[r²SCAN] Pt2Mo-type Ni2V(010) surface in Immm, no. 71, film 3.5 angstroms in thickness: vacuum work function = 4.60 eV
[PBEsol+D3] SrB6 (strontium boride) in Pm-3m, no. 221, (311) facet, film 5.0 angstroms in thickness: IP = 3.52 eV
[LDA] Bi3SbSe2Te4 in Pm, no. 6, atomically thin sheet, 2L (remark: doubtful): electron affinity (EA) = 4.78 eV
[vdW-DF] CsKRb2Zr2F12 in P3m1: electron band mass = 5.96 m_e
[PBEsol] PdNiSi2 (palladium nickel silicide) in Pmn21, no. 31, (100) facet, film 5.1 angstroms in thickness: vacuum work function = 4.57 eV
[PBEsol] intermetallic Mn3Ir, film, in (0001) orientation,, t ≈ 8 Å, outermost Mn atoms replaced with Al: vacuum work function = 4.72 eV
[PET-OMat-S (machine-learned potential)] HfZrSe4 in R-3m: formation energy = -1.00 eV/atom
[r²SCAN] Si6CGe5 in Cm, no. 8, Sn_Si (site 3 of 6), site fraction 1/18 (remark: doubtful: it includes the strain energy of another functional's geometry): energy of substitution = 0.61 eV
[PBE] ZrGa2-type Al2Ti(010) surface, film 18.2 angstroms in thickness: density of electronic states g(E) within roughly 0.2 eV on either side of the Fermi level = 0.471 states/eV per atom
[PBE] Hf3SeS5, atomically thin sheet: IP = 6.22 eV
[LDA] WMoN2 (tungsten molybdenum nitride) in P3m1, no. 156, V_W^0 (site 1 of 2), 32-atom supercell: density of electronic states g(E) within roughly 0.4 eV on either side of the Fermi level = 0.373 states/eV per atom
[PBEsol] VCo4Ni3Si4 (vanadium cobalt nickel silicide) in Pm, no. 6, Al_Ni (site 2 of 3), site fraction 1/6: density of electronic states g(E) within roughly 0.4 eV on either side of the Fermi level = 0.751 states/eV per atom
[PBEsol] Fe in Fm-3m, no. 225, Fe_i^0, 27-atom supercell (remark: doubtful): maximum local spin moment = 1.812 Bohr magnetons
[PBE] BaAgO2 (barium silver oxide) in Cmcm, no. 63, (001) facet, film 4.4 angstroms in thickness: IP = 4.27 eV
[SevenNet-0 (machine-learned potential)] GaAlScInO6 in R3, no. 146: Debye temperature from elastic constants = 558.5 K
[PBE] GeS2, V_Ge^0 in a sheet, 36-atom supercell: geometric thickness (center to center of the outermost atoms) = 3.089 angstrom, average outward relaxation of the first-neighbor shell around the defect = 0.123 angstrom, largest displacement of a host atom = 0.448 angstrom
[AM05] Cu3Ni in Pm-3m, (111) surface, 8.2 Å film: vacuum work function = 4.81 eV
[HSE06@PBE] SnZrSSe3 in Cm, no. 8: theoretical max. energy gap near EF = 1.163 eV, theoretical highest occupied to lowest unoccupied eigenvalue gap = 1.163 eV
[PBE0@PBE] rock salt MgO(001) surface, film 8.4 angstroms in thickness: theoretical band gap = 5.86 eV; vs measured: bulk MgO (Fm-3m): band gap 7.8 eV (direct)
[HSEsol] marcasite-type RuSb2 in Pnnm, (100) surface, 6.0 Å film (remark: doubtful: the step to a band edge, which was taken from another method's bands, may not hold here): theoretical band gap = 0.00 eV; vs measured: bulk RuSb2 (orthorhombic marcasite-type, Pnnm): band gap 0.29 eV (single crystal, electrical resistivity)
[PET-OMat-S+D3(BJ) (machine-learned potential)] Cd2MgS3 (cadmium magnesium sulfide) in P3m1, no. 156, Cl_S (next to 1 Cd and 3 Mg), site fraction 1/12: energy of substitution = 0.35 eV
[PBE] MoTaS2Se2 in P3m1, no. 156 (remark: doubtful): density of electronic states g(E) within roughly 0.4 eV on either side of the Fermi level = 0.353 states/eV per atom
[PBE] intermetallic LaAuAl3 in I4mm, no. 107: lattice parameter a = 4.388 angstrom, length of lattice vector c = 10.94 angstrom, density ρ = 6.574 g/cc, avg. NN distance rNN = 2.689 angstrom, minimum interatomic distance = 2.519 angstrom; vs measured: a = 4.366 Å (295 K)
[PET-OMAD-S (machine-learned potential)] BeSiP2 in R3m, no. 160: K0 = 90 GPa
[r²SCAN] ZrWN2 in P-6: density of electronic states g(E) within roughly 0.4 eV on either side of the Fermi level = 0.151 states/eV per atom
[PW91] delafossite LaCuO2 in R-3m, Zn substituting for Cu, 12.5% Zn (remark: doubtful: a missing or small moment may come from starting with too little spin, or none): net spin magnetisation per cell = 0.000 Bohr magnetons, maximum local spin moment = 0.000 Bohr magnetons
[PBEsol] PbSnSi4Ge6 in C222, no. 21 (remark: doubtful: it includes the strain energy of another functional's geometry): formation energy = 0.12 eV/atom
[PBEsol] Hg3Cd3STe5 in Cm, no. 8: lattice parameter a = 16.79 angstrom, unit-cell parameter b = 4.511 angstrom, length of lattice vector c = 10.77 angstrom
[rSCAN] 2H-SiC in P63mc, neutral C interstitial, 36-atom cell: net spin magnetisation per cell = 2 Bohr magnetons, maximum local spin moment = 0.370 Bohr magnetons
[LDA] alpha-GeSe: theoretical minimum vertical band gap = 0.849 eV; vs measured: smallest direct gap 1.15 eV (single crystal, room-temperature absorption)
[PET-MAD-S 1.6 (machine-learned potential)] rock salt CaO(110) surface in Fm-3m, no. 225, film 6.8 angstroms in thickness: surface energy per unit area = 1.63 J m⁻²; vs measured: CaO (Fm-3m): mean surface energy 1.31 J/m² (296 K, total surface energy, heat of solution)
[r²SCAN] Hf2N2O(101) surface in I4/mmm, no. 139, film 11.2 angstroms in thickness: surface energy per unit area = 1.19 J m⁻²